Crystal & Space group & Case & Theory & Remark & Top optical phonon [cm-1] & experimental value \\
\hline
rhombohedral In$_{7}$P$_{3}$Sb$_{4}$ & R3m, No. 160 & - & PET-MAD-S 1.6+D3(BJ) (machine-learned potential) & without LO-TO splitting & 320 & - \\
cooperite (platinum(II) sulfide) & - & +3% biaxial strain parallel to (100) & MACE-MPA-0 (machine-learned potential) & without LO-TO splitting & 361 & - \\
In2GeSiO7 & Cm & - & SevenNet-0 (machine-learned potential) & without LO-TO splitting & 1033 & - \\
rock-salt rubidium bromide & - & - & r²SCAN & without LO-TO splitting & 88 & RbBr (Fm-3m): highest zone-centre phonon = 88 cm⁻¹ (film, far-infrared transmission) \\
cubic NbW$_{2}$Al & Fm-3m, No. 225 & - & SevenNet-l3i5 (machine-learned potential) & without LO-TO splitting & 331 & - \\
orthorhombic V$_{2}$TaNbO$_{8}$ & Imm2, No. 44 & - & PET-OMat-S (machine-learned potential) & without LO-TO splitting & 802 & - \\
metacinnabar (mercury sulfide) & - & - & BLYP & without LO-TO splitting & 134 & HgS (F-43m): highest zone-centre phonon = 177 cm⁻¹ (film, optical spectra) \\
cubic WAu & Pm-3m, No. 221 & - & r²SCAN & without LO-TO splitting & 95 & - \\
rhombohedral CuFeMn$_{2}$O$_{6}$ & R3, No. 146 & - & SevenNet-l3i5 (machine-learned potential) & without LO-TO splitting & 477 & - \\
trigonal CdHgTe$_{2}$ & P3m1, No. 156 & - & MACE-MPA-0+D3(BJ) (machine-learned potential) & without LO-TO splitting & 137 & - \\
B19 TiPd & Pmma & - & PET-MAD-S 1.6 (machine-learned potential) & without LO-TO splitting & 245 & - \\
trigonal Hg$_{2}$SSe & P3m1, No. 156 & -2.25% biaxial strain parallel to (0001) & GGA-PBEsol & without LO-TO splitting & 255 & - \\
marcasite-type ruthenium diphosphide & Pnnm, No. 58 & - & r²SCAN & without LO-TO splitting & 506 & - \\
orthorhombic AlInAsSb & Pmm2, No. 25 & with the lattice vectors of AlInPSb & GGA-PBE & without LO-TO splitting & 335 & - \\
tetragonal BaMnPAs & I4/mmm, No. 139 & - & SevenNet-0 (machine-learned potential) & without LO-TO splitting & 312 & - \\
monoclinic Os$_{2}$GaP & P2$_{1}$, No. 4 & - & MACE-MPA-0 (machine-learned potential) & without LO-TO splitting & 366 & - \\
tetragonal HfZr$_{4}$N$_{5}$ & I4/m, No. 87 & - & revPBE & without LO-TO splitting & 486 & - \\
rhombohedral Y$_{3}$InN$_{4}$ & R-3m, No. 166 & - & MACE-MPA-0 (machine-learned potential) & without LO-TO splitting & 522 & - \\
trigonal HfSSe & P3m1, No. 156 & - & vdW-DF & without LO-TO splitting & 290 & - \\
orthorhombic In$_{3}$P$_{2}$As & Imm2, No. 44 & - & PET-OMat-S+D3(BJ) (machine-learned potential) & without LO-TO splitting & 324 & - \\
Pb3HfTi2O9 & P-3m1 & - & MACE-MPA-0 (machine-learned potential) & without LO-TO splitting & 801 & - \\
ScInN2 & P4/mmm & +1.5% uniaxial strain along [001] & GGA-PBEsol & without LO-TO splitting & 481 & - \\
Sr2NI & R-3m & - & GGA-PBEsol & without LO-TO splitting & 351 & - \\
orthorhombic GeSiO$_{4}$ & Cmmm, No. 65 & +2% biaxial strain parallel to (100) & GGA-PBEsol & without LO-TO splitting & 838 & - \\
trigonal La$_{2}$YScO$_{6}$ & P3m1, No. 156 & - & GGA-PBE & without LO-TO splitting & 612 & - \\
trigonal CaCdZnS$_{3}$ & P3m1, No. 156 & +2% biaxial strain in (0001), no Poisson relaxation & GGA-PBE & without LO-TO splitting & 314 & - \\
monoclinic Ti$_{4}$Pt$_{3}$RuSi$_{8}$ & Pm, No. 6 & - & PET-OMat-S (machine-learned potential) & without LO-TO splitting & 436 & - \\
2H-aluminum phosphide & - & - & LDA & without LO-TO splitting & 438 & - \\
tetragonal As$_{2}$OTe$_{2}$ & P4/nmm, No. 129 & - & MACE-MPA-0 (machine-learned potential) & without LO-TO splitting & 295 & - \\
CoCdB2 & Amm2 & - & MACE-MPA-0 (machine-learned potential) & without LO-TO splitting & 1092 & - \\
tetragonal BaSr$_{2}$Ru$_{3}$O$_{9}$ & P4/mmm, No. 123 & - & MACE-MPA-0 (machine-learned potential) & without LO-TO splitting & 610 & - \\
rhombohedral BaSc$_{2}$SnO$_{6}$ & R32, No. 155 & - & PET-OMat-S (machine-learned potential) & without LO-TO splitting & 710 & - \\